Formula	Symmetry	Case	Functional	Remark	Result	measured
rhombohedral LaTiSc$_{2}$O$_{6}$	R32	-	DFT (PBEsol)	-	crystallographic density D$_{x}$ 5.019 g/cm^3; mean distance to the closest neighbouring atom 2.023 Å; length of lattice vector a 5.549 Å; c-axis length 13.87 Å; ⟨d⟩ from the Ti site to its 3 NNs 1.948 Å	-
bismuthinite (Bi$_{2}$S$_{3}$)	Pnma	+2.4% biaxial strain in the (001) plane	PET-OMat-S+D3(BJ) (machine-learned potential)	-	cell volume per atom 24.9 Å3/atom	unstrained Bi2S3 (Pnma): volume = 24.91 Å³/atom (diffraction)
monoclinic Ta$_{3}$Ge$_{4}$Si$_{2}$	C2	+1.5% shear strain between [010] and [001]	PET-OMat-S (machine-learned potential)	-	elastic strain energy 1.041 meV/atom; shear stress 1.443 GPa	-
beta-quartz SiO$_{2}$	-	-	DFT (PBE)	-	min. optical phonon freq. at Γ (imag. as negative) -56.74 cm⁻¹; mean high-frequency relative permittivity 2.354	SiO2 (phase not stated): electronic permittivity = 2.3 (square of refractive index)
rhombohedral Bi$_{2}$Sb$_{2}$S$_{3}$Te$_{3}$	R3m	+3% biaxial strain in the (001) plane	rev-vdW-DF2	-	computed energy gap 0.30 eV	-
InGaSSe	R3m	-	PBE+D3(BJ)	without LO-TO splitting	maximum zone-center phonon frequency (no LO-TO splitting) 293 cm⁻¹	-
trigonal PbHgTe$_{2}$	P3m1	-	SCAN	-	computed energy gap 0.31 eV	-
monoclinic TaNb$_{3}$V$_{4}$O$_{20}$	Pm	-	PBE+U	-	largest on-site spin moment 0.000 Bohr magnetons	-
trigonal ZrCrN$_{2}$	P$\bar{3}$m1	-	DFT (PBEsol)	not the ground state	computed energy gap 0.00 eV	-
delta′-Ti$_{2}$N	-	+2% biaxial strain in the (001) plane	GFN1-xTB (tight binding)	-	elastic strain energy 5.704 meV/atom; mean in-plane stress σ$_{∥}$ (positive = tensile) 3.537 GPa	-
1T-ZrS$_{2}$	P$\bar{3}$m1	on the lattice of ZrSe2	PBE+D3(BJ)	-	min. optical phonon freq. at Γ (imag. as negative) 141.2 cm⁻¹	-
Cu	Fm-3m	+1.6% biaxial strain in the (001) plane	GFN1-xTB (tight binding)	-	cell volume per atom 14.0 Å3/atom	unstrained Cu (Fm-3m): volume = 11.83 Å³/atom (diffraction)
trigonal PbSiBi$_{2}$	P3m1	-	DFT (PBE)	doubtful	electronic density of states near the Fermi level (within about 0.2 eV) 0.272 states/eV per atom	-
orthorhombic Mn$_{2}$FeCo	Immm	+0.8% biaxial strain in the (001) plane	DFT (PBEsol)	-	first-shell Fe bond distance (max.) 2.418 Å; perpendicular strain ε$_{⊥}$ along the (001) normal -0.549 %	-
WVSiN	Pmm2	-	SevenNet-0 (machine-learned potential)	-	min. optical phonon freq. at Γ (imag. as negative) 87.86 cm⁻¹	-
orthorhombic NbMoSe$_{4}$	Pmma	at 2 GPa	GFN1-xTB (tight binding)	-	electronic density of states near the Fermi level (within about 0.4 eV) 0.547 states/eV per atom	-
tetragonal LaMn$_{4}$Ga$_{8}$	I4/mmm	-	PET-OMat-S (machine-learned potential)	-	min. optical phonon freq. at Γ (imag. as negative) 91.01 cm⁻¹	-
C	-	atomically thin sheet, -2% uniaxial strain in its plane, at right angles to a shortest lattice vector	LCBOP (force field)	-	elastic strain energy 10.58 meV/atom; 2D uniaxial stress σ (positive in tension) -6.522 N/m	-
orthorhombic ZrTiPdSi$_{3}$	Amm2	-	DFT (PBEsol)	-	computed energy gap 0.00 eV	-
trigonal Sb$_{8}$Se$_{3}$S	P3m1	on the lattice of Bi8Se3S	DFT-LDA	doubtful	electronic density of states near the Fermi level (within about 0.4 eV) 0.467 states/eV per atom	-
EuO	Fm-3m	-0.5% uniaxial strain along [111]	PBE+U	-	net magnetization 3.50 Bohr magnetons per atom	unstrained EuO (NaCl type, Fm-3m): saturation moment per atom = 3.5 μB (0 K)
monoclinic In$_{3}$BP$_{2}$As$_{2}$	Pm	-	PET-OMat-S (machine-learned potential)	-	heat of formation 0.07 eV atom⁻¹	-
hexagonal Ba$_{4}$Nb$_{2}$O$_{9}$	P6$_{3}$/m	+1.6% biaxial strain in the (0001) plane	PBE0	-	computed energy gap 5.93 eV	-
MnFe2Pt3	P4/mmm	-	DFT (PBEsol)	-	computed energy gap 0.00 eV	-